Benchmark for PbGaO(BO3) (Pnma)

### Volume
| source | value | notes |
|---|---|---|
| DFT-r2SCAN | 12.29 Å³/atom | calculated |
| DFT-PBEsol | 12.22 Å³/atom | calculated |
| MACE-MPA-0 (machine-learned potential) | 12.98 Å³/atom | calculated |
| DFT-HSE06 | 12.47 Å³/atom | calculated |
| r2SCAN+rVV10 | 12.03 Å³/atom | calculated |
| r2SCANh | 12.22 Å³/atom | calculated |
| measured | 12.14 Å³/atom | 299 K, diffraction |